Ga5InP6 (No. 8) by PET-MAD-S 1.6 (machine-learned potential) => mean atomic volume 21.1 A^3/atom
F3KLi2 (No. 71), under 4.5 GPa pressure by PET-OMAD-S+D3(BJ) (machine-learned potential) => mean atomic volume 10.7 A^3/atom
N5Sc3Y2 (No. 12) by MACE-MPA-0 (machine-learned potential) => mean atomic volume 12.9 A^3/atom
nickel by PBE => mean atomic volume 10.9 A^3/atom [observed: volume 10.94 Å³/atom (293 K, diffraction)]
Cd3SeTe2 (Imm2), -0.75% biaxial strain in the (010) plane by WC => mean atomic volume 32.1 A^3/atom
aluminum nitride by PBE+D3(BJ) => mean atomic volume 10.5 A^3/atom [observed: volume 10.43 Å³/atom (diffraction)]
MnS2 (Pa-3) by MACE-MPA-0 (machine-learned potential) => mean atomic volume 13.7 A^3/atom
Ga3P2Sb (No. 119) by PET-OMat-S (machine-learned potential) => mean atomic volume 23.7 A^3/atom
zinc-blende InSb (F-43m) by r²SCAN+rVV10 => mean atomic volume 34.8 A^3/atom [observed: volume 33.85 Å³/atom (diffraction)]
SSe2TeZn4 (No. 156) by PBE => mean atomic volume 24.2 A^3/atom
Si4Ge2CSn (P3m1), P3m1 order with 23% unlike pairs by GFN1-xTB (tight binding) => mean atomic volume 20.5 A^3/atom
Cs2I6LiSb (No. 123) by LDA => mean atomic volume 39.9 A^3/atom